Computed values

| formula | space group | system | experimental value | theory | remark | result |
|---|---|---|---|---|---|---|
| Cd$_{3}$ZnS$_{2}$Se$_{2}$ | P3m1 | - | - | PBEsol | - | average volume per atom 25.0 A^3/atom |
| Co$_{2}$Ir$_{2}$NiAg | Amm2 | - | - | SevenNet-0 (machine-learned potential) | - | G$_{VRH}$ 57.48 GPa; Hill-averaged Young's modulus 157.2 GPa; Poisson's ratio from the Hill-averaged bulk and shear moduli 0.367; longitudinal sound speed in the polycrystalline material 4.458 km/s; S-wave velocity of the polycrystalline material 2.044 km/s; Debye temperature from elastic constants 288.3 K |
| Hf$_{2}$Zr$_{2}$C$_{3}$O | R$\bar{3}$m | at p = 15 GPa | - | HSE06 | - | electronic DOS in a window of about ±0.2 eV centered on the Fermi energy 0.221 states/eV per atom; G$_{VRH}$ 197.1 GPa; Hill-averaged Young's modulus 482.8 GPa; elastic stiffness c11 563.2 GPa; elastic stiffness c12 145.8 GPa; elastic stiffness c13 179.8 GPa |
| rock-salt yttrium nitride | Fm$\bar{3}$m | -1.5% (111) biaxial strain, out-of-plane dimension fixed | unstrained YN (Fm-3m): band gap = 1.5 eV | PBEsol | - | calculated band gap 0.00 eV |
| Ba3Sc2ZrO9 | P-3m1 | - | - | MACE-MPA-0 (machine-learned potential) | without LO-TO splitting | highest-frequency Γ mode without LO–TO splitting 654 cm^-1 |
| CaMn$_{2}$NbO$_{6}$ | P1 | - | - | CHGNet 0.3.0 (machine-learned potential) | without LO-TO splitting | highest-frequency Γ mode without LO–TO splitting 634 cm^-1 |
| AlB2-type vanadium diboride | P6/mmm | (0001) in-plane biaxial strain of -1.6% | unstrained VB2 (P6/mmm): volume = 7.93 Å³/atom (295 K, diffraction) | PBEsol | - | average volume per atom 7.5 A^3/atom |
| ScTi2N3 | P-3m1 | - | - | HSE06 | - | average volume per atom 9.9 A^3/atom |
| BaTiAs$_{2}$ | P6$_{3}$/mmc | same cell size and shape as BaHfAs$_{2}$ | - | HSE06 | - | calculated band gap 0.00 eV |
| NaCdF$_{3}$ | R3c | - | - | LDA | - | bulk modulus K 68 GPa |
| CdZn4S2Se3 | I-4m2 | - | - | PBEsol | without LO-TO splitting | highest-frequency Γ mode without LO–TO splitting 308 cm^-1 |
| Zr2W3TiC6 | P4mm | +1% biaxial strain in the (100) plane | - | r2SCAN | - | c 13.50 angstrom; mass per unit volume 10.46 g cm⁻³; mean nearest-neighbour distance 2.189 angstrom; minimum first-shell distance around Zr 2.242 angstrom; longest center-to-vertex distance in the Zr coordination polyhedron 2.324 angstrom; ε$_{⊥}$ (normal to the (100) plane) -0.724 % |
| HfNi$_{2}$Al$_{5}$ | I4/mmm | (001) in-plane biaxial strain of -3% | - | PBEsol | - | average volume per atom 13.7 A^3/atom |
| Li$_{2}$SnF$_{6}$ (lithium hexafluorostannate) | P$\bar{3}$1m | - | - | HSE06 | - | calculated E$_{g}$^dir 7.611 eV |
| Li$_{2}$CaMgCl$_{6}$ | R3 | - | - | vdW-DF | - | calculated band gap 5.61 eV |
| PbZn$_{3}$Te$_{4}$ | I$\bar{4}$2m | - | - | PBEsol | - | average volume per atom 31.9 A^3/atom |
| SnBiSe3 | R-3 | +1.6% biaxial strain in the (0001) plane | - | HSE06+D3 | - | average volume per atom 30.4 A^3/atom |
| Hf$_{11}$Mo | Immm | - | - | PBEsol | - | bulk modulus K 113 GPa |
| Sc$_{2}$GaAlN$_{4}$ | I$\bar{4}$ | uniaxial [110] strain of +3% | - | r2SCAN | - | minimum optical phonon frequency ω$_{min}$ at the Γ point (imaginary modes negative) 231.0 cm^-1; orientationally averaged electronic relative permittivity ε$_{r}$,∞ 5.725; directionally averaged long-wavelength refractive index 2.393 |
| Y5Ti3N8 | R-3m | -1.6% uniaxial strain along [1-100] | - | HISS | - | electronic DOS in a window of about ±0.4 eV centered on the Fermi energy 0.209 states/eV per atom; total energy per atom referenced to zero strain 3.831 meV/atom; stress along the uniaxial loading direction (positive for tension) -6.269 GPa |
| SrBi$_{2}$O$_{6}$ | P$\bar{3}$1m | at p = 7.5 GPa | SrBi2O6 (P-31m) at ambient pressure: volume = 15.77 Å³/atom (diffraction) | MS-PBEl | - | average volume per atom 15.3 A^3/atom |
| Cr2AlC | R3m | - | Cr2AlC (MAX phase, P63/mmc): band gap = 0 eV (a metal, no gap) | HISS | - | calculated band gap 0.00 eV |
| FeCo$_{2}$S$_{4}$ | C2/m | - | - | HSE06 | doubtful: the cell isn't fully relaxed | ΔH$_{f}$ -0.59 eV per atom |
| Zr2PtNiGe2 | R3m | - | - | r2SCAN | - | reciprocal of the direction-averaged inverse hole effective mass 0.614 m_0; G$_{VRH}$ 73.64 GPa; Hill-averaged Young's modulus 190.2 GPa; elastic stiffness c11 250.2 GPa; elastic stiffness c12 106.0 GPa |